Measurements on Cs2AgNbS4 (Fddd) find a volume of 32.21 Å³/atom (diffraction). Cs2AgNbS4 (Fddd) was studied in hybrid DFT (HSE06), where its volume equals 34.0 Å³/atom. Ag3Cu7 (P4/mmm) was studied in PET-MAD-S 1.6 (machine-learned potential), where its volume equals 13.2 Å³/atom.